First-principles data

Compound; Space group; Case; Theory; Remark; Result; lab value
2H-GeC; -; -; HSE06@PBE; -; "calculated largest gap near E_F 3.176 eV; calculated gap between the highest occupied and lowest unoccupied levels 3.176 eV"; -
AlBN2; R3m; (11-20) surface, 8.5 Å film; PBE; -; calculated minimum direct band gap 2.561 eV; -
Ga2LaYO6; R32; -; PBEsol; doubtful: it includes the strain energy of another functional's geometry; E_form -2.79 eV per atom; -
rosiaite (PbSb2O6); -; (11-20)-oriented surface, 10.8 Å film; PBE; -; ionization potential 7.21 eV; -
Ru; Fm-3m; (311) surface, 13.5 Å film; PBE; -; DOS near E_F (about ±0.2 eV) 1.190 states/eV per atom; -
Ga8P5N3; I-4m2; -; PET-MAD-S 1.6+D3(BJ) (machine-learned potential); -; bulk elastic modulus 111 GPa; -
ZrTe2; C2/m; -; PBEsol; -; "mass per unit volume 6.721 g/cm3; avg. NN distance r_NN 2.880 angstrom; average distance between Zr and its 6 nearest neighbours 2.881 angstrom"; ZrTe2 (P-3m1): density = 6.38 g/cm³
SrScIr4; F-43m; -; PBEsol; -; DOS near E_F (about ±0.4 eV) 0.771 states/eV per atom; -
YTaO4; P2_1; F substitutional on O (next to 2 Ta), 12.5% F; PBEsol; -; net spin magnetization integrated over the cell 1 μ_B; -
MnP-type PtSi (010); -; 7.2 Å film; PBE; -; E_vac − E_F 4.80 eV; PtSi (Pnma): work function = 5.4 eV (approximate mid-value of reported values)
RbMnSb; P4/nmm; neutral Sb vacancy defect, under -1.5% of biaxial strain in the (001) plane (on the ordered crystal's own axes), 24-atom cell; r2SCAN+rVV10; doubtful; "net spin magnetization integrated over the cell 0.333 μ_B; largest atomic spin magnetic moment 4.196 μ_B"; -
C54-TiSi2; -; Hf substitutional on Ti, 25% Hf; PBE; -; "unit cell dimension a 4.871 angstrom; b 8.367 angstrom; c 8.659 angstrom; average distance from the impurity site to the 10 nearest atoms 2.756 angstrom; ΔV_atom/V_atom 3.827 %"; -
Fe2Co3PtNi2; Fmm2; -; EAM (force field); -; "arithmetic mean of the Voigt and Reuss shear moduli 52.37 GPa; VRH Young's modulus 143.7 GPa; maximum zone-centre vibrational frequency of the computational cell 313.4 1/cm; excess enthalpy over a mechanical mixture of Pmm2 FePt2Ni and Pmm2 FeCo2Ni -32.99 meV atom⁻¹"; -
InAlGaAs3; C222_1; -; r2SCAN; doubtful: it includes the strain energy of another functional's geometry; E_form -0.48 eV per atom; -
HfTi3AuZn; Cm; -; WC; -; DOS near E_F (about ±0.4 eV) 0.748 states/eV per atom; -
Li2CrO4; Cmcm; -; PBEsol; -; E_form -2.06 eV per atom; Li2CrO4 (R-3): formation enthalpy = -1389 kJ/mol (298.15 K, National Bureau of Standards evaluation of thermochemical measurements)